First-principles data

Within DFT (r2SCAN), gamma-ZrH [No. 131] is found to have a volume of 13.1 Å³ per atom. Measurements on it find a volume of 13.01 Å³/atom (diffraction).
Within hybrid DFT (HSE06), β-Li3Sb is found to have a total (electronic + ionic) dielectric constant of 22.0.